First-principles data

Within DFT (r2SCAN), intermetallic Pd3Zn2In2 (space group C2/m) is found to have an orbital-resolved DOS at EF for Pd 4d (eV⁻¹ per Pd atom) of 0.21, an orbital-resolved DOS at EF for Zn 3d (eV⁻¹ per Zn atom) of 0.007, an orbital-resolved DOS at EF for In 5s (eV⁻¹ per In atom) of 0.093 and an orbital-resolved DOS at EF for In 5p (eV⁻¹ per In atom) of 0.42.
Within r2SCAN+rVV10, C2H11N2O4P (space group P2_1/c) is found to have an effective mass of electrons of 1.40 mₑ.
Within DFT (r2SCAN), Na2In2TeS6 (space group C2/m) is found to have a dNN(In–S) of 2.62 angstrom, a dNN(Te–S) of 2.67 angstrom and a dNN(Na–S) of 2.89 angstrom.
Within DFT (r2SCAN), VLiO2F2 (space group P2_1/m) is found to have a Li-site Vzz of 0.119 ×10²¹ V/m², a quadrupole asymmetry parameter for lithium of 0.29, a modulus of the lithium nuclear quadrupole coupling e²Qq/h of 0.115 MHz, a highest NQR transition frequency for Li of 0.058 MHz, a V-site Vzz of 6.03 ×10²¹ V/m² and a quadrupole asymmetry parameter for vanadium of 0.91.
Within hybrid DFT (HSE06), the sodium ruthenium oxide Na3RuO5 (space group P3_121) is found to have a max. abs. magnetic moment per Ru atom (within atomic spheres) of 0.46 Bohr magnetons.
Fe3Mn5Ca4Sr4O24 (space group P1) was studied in r2SCAN+U, where its net magnetization equals 0.38 μB per atom.
Within DFT (r2SCAN), the yttrium palladium aluminum silicide Y3PdAl3Si2 (space group P-62m) is found to have a n(Y 4d) per atom summed over filled states of 2.2, a normalized first moment of the occupied Y 4d projected density of states about EF of -2.67 eV, a n(Pd 4d) per atom summed over filled states of 9.2, a normalized first moment of the occupied Pd 4d projected density of states about EF of -4.21 eV, a n(Al 3p) per atom summed over filled states of 2.2 and a normalized first moment of the occupied Al 3p projected density of states about EF of -3.53 eV.
intermetallic VFe4Rh (space group F-43m) was studied in DFT (r2SCAN), where its absorption cross section per unit volume of a small sphere in water from 400 to 700 nm equals 12 μm²/μm³ and its absorption cross section per unit volume of a small sphere in water from 700 to 1350 nm equals 3.7 μm²/μm³.
Within r2SCAN+U, the sodium lithium plutonium chloride NaLiPuCl5 (space group C2/c) is found to have a theoretical VBM–CBM gap of 1.87 eV.
Within DFT (r2SCAN), Ca2YZn4Si4 (space group Immm) is found to have a n(Y 4d) per atom summed over filled states of 2.3, a normalized first moment of the occupied Y 4d projected density of states about EF of -2.36 eV, a n(Zn 3d) per atom summed over filled states of 9.9, a normalized first moment of the occupied Zn 3d projected density of states about EF of -7.89 eV, a n(Si 3p) per atom summed over filled states of 3.8 and a normalized first moment of the occupied Si 3p projected density of states about EF of -3.09 eV.
Within DFT (r2SCAN), AlHf4GeC2 (space group P-6m2) is found to have a normalized first moment of the occupied Ge 4p projected density of states about EF of -3.03 eV, a n(C 2p) per atom summed over filled states of 3.3 and a normalized first moment of the occupied C 2p projected density of states about EF of -3.64 eV.
Within DFT (r2SCAN), Sc3CSb (space group Cmmm) is found to have a C-site Vzz of -0.43 ×10²¹ V/m², a quadrupole asymmetry parameter for carbon of 0.23, a Sb-site Vzz of 2.16 ×10²¹ V/m², a quadrupole asymmetry parameter for antimony of 0.59, a modulus of the antimony nuclear quadrupole coupling e²Qq/h of 28.4 MHz and a highest NQR transition frequency for Sb of 8.03 MHz.
Within DFT (r2SCAN), the barium rhodium boride Ba3Rh7B2 (space group R-3m) is found to have an unscreened Drude plasma energy of 3.39 eV, a lowest of the three principal unscreened plasma energies of 2.86 eV, a lowest-energy plasmon of 11.19 eV, a LSPR quality factor −ε′/ε″ (λ = 633 nm) of 0.19, an absorptance averaged over the solar spectrum in the opaque limit of 41 % and a luminous transmittance of a 10 nm thick film of 31 %.
Within DFT (r2SCAN), the potassium nickel neptunium oxide K2NiNp3O12 (space group C2/m) is found to have an electron DOS effective mass of 22 mₑ, a NC (300 K) of 2.7e+21 cm^-3, a gap to the next-higher conduction band in the same spin channel of 0.00 eV, an E_CBM(opposite spin) − E_CBM of 0.03 eV, a density-of-states mass md* for holes of 21 mₑ and a hole effective density of states (Nv) at 300 K of 2.4e+21 cm^-3.
Nb6Mo (space group C2/m) was studied in DFT (r2SCAN), where its elastic constant C44 equals 11.8 GPa, its elastic constant C55 equals 36.3 GPa, its elastic constant C66 equals 14.7 GPa, its elastic constant C15 equals -21.9 GPa, its elastic constant C25 equals 2.8 GPa and its elastic constant C35 equals 23.6 GPa.
Within DFT (r2SCAN), intermetallic Ti2VRh9 (space group P4/mmm) is found to have a CIE L* of 87, an a* coordinate in CIELAB color space of -1, a colour coordinate b* of -3 and a chroma (C*ab) of 3.
the lithium platinum hydride Li2PtH6 (space group Fm-3m) was studied in DFT (r2SCAN), where its average Bader volume of Li equals 3.8 Å³, its average Bader volume of Pt equals 21.6 Å³ and its average Bader volume of H equals 7.6 Å³.
intermetallic Mg2NiAg (space group P4/mmm) was studied in DFT (r2SCAN), where its R at λ = 450 nm equals 74 %, its R at λ = 550 nm equals 65 %, its R at λ = 633 nm equals 57 % and its R at λ = 650 nm equals 56 %.
the molybdenum nickel silicide MoNi2Si2 (space group P4/mbm) was studied in DFT (r2SCAN), where its orbital-resolved DOS at EF for Mo 4d (eV⁻¹ per Mo atom) equals 0.29, its orbital-resolved DOS at EF for Ni 3d (eV⁻¹ per Ni atom) equals 0.092 and its orbital-resolved DOS at EF for Si 3p (eV⁻¹ per Si atom) equals 0.032.
Within DFT (r2SCAN), intermetallic TiRhGa (space group P-62m) is found to have a free-carrier plasma frequency of 1.68 eV, an rms band velocity at the Fermi level of 2.41 ×10⁵ m/s, a resistivity–mean free path product (ρλ) of 48.5 ×10⁻¹⁶ Ω m², an ωp,min of 1.65 eV, a plasma frequency along the direction where it is highest of 1.73 eV and a resistivity scaling figure of merit ρλ for the best axis of 46.4 ×10⁻¹⁶ Ω m².
Within DFT (r2SCAN), Ag5Se2S (space group Imm2) is found to have an elastic constant C11 of 77.7 GPa, an elastic constant C12 of 40.0 GPa, an elastic constant C13 of 53.6 GPa, an elastic constant C22 of 52.9 GPa, an elastic constant C23 of 35.3 GPa and an elastic constant C33 of 58.7 GPa.
Within DFT (r2SCAN), α-quartz GeO2 (space group P3_121) is found to have an elastic constant C11 of 62.7 GPa, an elastic constant C12 of 23.6 GPa, an elastic constant C13 of 25.3 GPa, an elastic constant C33 of 112 GPa, an elastic constant C44 of 34.6 GPa and an elastic constant C14 of -0.2 GPa. When GeO2 (P3121) is measured, the C11 is 68.1 GPa (single crystal, Brillouin scattering), the C12 is 22 GPa (single crystal, Brillouin scattering), the C13 is 32 GPa (single crystal, Brillouin scattering), the C33 is 118 GPa (single crystal, Brillouin scattering) and the C44 is 37 GPa (single crystal, Brillouin scattering).
intermetallic MnFe6Co5 (space group Cmmm) was studied in DFT (r2SCAN), where its average Bader volume of Mn equals 11.3 Å³, its average Bader volume of Fe equals 11.2 Å³ and its average Bader volume of Co equals 12.0 Å³.
Within DFT (r2SCAN), the magnesium molybdenum oxide MgMo2O5 (space group Cmcm) is found to have a mean Mo spin moment together with the spin it induces in its surroundings of 1.86 Bohr magnetons.